At the GGA-PBE level, In$_{2}$NP in No. 115 shows an enthalpy of formation of 0.05 eV/atom.
At the r²SCAN level, ordered Ta$_{0.4}$Nb$_{0.6}$C in No. 38 (remark: doubtful: it includes the strain energy of another functional's geometry) shows an enthalpy of formation of -0.27 eV/atom.
At the rSCAN level, La2ScGaO6 in Fm-3m (remark: doubtful: it includes the strain energy of another functional's geometry) shows an enthalpy of formation of -3.36 eV/atom.
At the GGA-PBEsol level, ordered CdS$_{0.8}$Te$_{0.2}$ in No. 87 shows an enthalpy of formation of -0.46 eV/atom.
According to GGA-PBEsol, Cu$_{2}$NiSn intermetallic in No. 216 has an enthalpy of formation of -0.08 eV/atom. Experiment gives Cu2NiSn (alloy, Fm-3m) a formation enthalpy of -56.39 kJ/mol, or -0.1461 eV/atom (298 K, tin solution drop calorimetry).
According to PBE+U, cesium chromium vanadium oxide (Cs$_{2}$Cr$_{2}$V$_{2}$O$_{9}$) in No. 1 has an enthalpy of formation of -2.24 eV/atom.
According to PET-OMat-S (machine-learned potential), ordered In$_{0.75}$Al$_{0.25}$Se in No. 121 has an enthalpy of formation of -0.57 eV/atom.
According to GGA-PBEsol, cadmium chromate in No. 141 has an enthalpy of formation of -1.58 eV/atom.
According to PET-MAD-S 1.6 (machine-learned potential), ordered In$_{0.75}$Ga$_{0.25}$P in No. 8 has an enthalpy of formation of -0.39 eV/atom.
At the LAK level, Lu$_{2}$Zr$_{3}$Al$_{3}$ intermetallic in No. 38 (remark: doubtful: it includes the strain energy of another functional's geometry) shows an enthalpy of formation of -0.08 eV/atom.
At the PW91 level, ordered Ir$_{2}$Ge$_{0.5}$Si$_{0.5}$ in No. 187 shows an enthalpy of formation of -0.15 eV/atom.
At the SCAN level, tantalum vanadium nitride (TaVN$_{2}$) in No. 187 (P$\bar{6}$m2 ordering, 33% unlike pairs) (remark: doubtful: it includes the strain energy of another functional's geometry) shows an enthalpy of formation of -1.04 eV/atom.
According to r2SCAN+D3(BJ), Ag2ZnSiH8 in P3m1 has an enthalpy of formation of 0.40 eV/atom.
At the GGA-PBEsol level, ordered Zr$_{0.5}$Ti$_{0.5}$Si in No. 26 shows an enthalpy of formation of -0.90 eV/atom.
At the LDA level, Sn$_{2}$Pt$_{2}$S$_{7}$Se in No. 156 (remark: doubtful: it includes the strain energy of another functional's geometry) shows an enthalpy of formation of -0.48 eV/atom.
At the MACE-MPA-0 (machine-learned potential) level, LuVIn intermetallic in No. 42 shows an enthalpy of formation of 0.07 eV/atom.
According to GGA-PBEsol, HfSiC$_{2}$ in No. 156 has an enthalpy of formation of -0.04 eV/atom.
At the SCAN level, magnesium iron oxide (MgFeO$_{2}$) in No. 166 (remark: doubtful: it includes the strain energy of another functional's geometry) shows an enthalpy of formation of -2.17 eV/atom.
At the SCAN level, niobium vanadium ruthenium silicide (Nb$_{2}$VRu$_{3}$Si$_{3}$) in No. 38 (remark: doubtful: it includes the strain energy of another functional's geometry) shows an enthalpy of formation of -0.62 eV/atom.
At the LDA level, strontium lanthanum niobium oxide (Sr$_{2}$LaNbO$_{6}$) in No. 38 shows an enthalpy of formation of -3.21 eV/atom.
At the r2SCAN+D3(BJ) level, copper cadmium tin oxide (CuCdSnO$_{3}$) in No. 99 shows an enthalpy of formation of -0.94 eV/atom.
At the GGA-PBE level, barium iron zirconium oxide (BaFe$_{2}$ZrO$_{6}$) in No. 123 (remark: doubtful: it includes the strain energy of another functional's geometry) shows an enthalpy of formation of -1.93 eV/atom.
At the GGA-PBEsol level, half-Heusler MgCuSn shows an enthalpy of formation of -0.21 eV/atom.
At the PBE+U level, Sr3ReCrO7 in I4mm shows an enthalpy of formation of -2.73 eV/atom.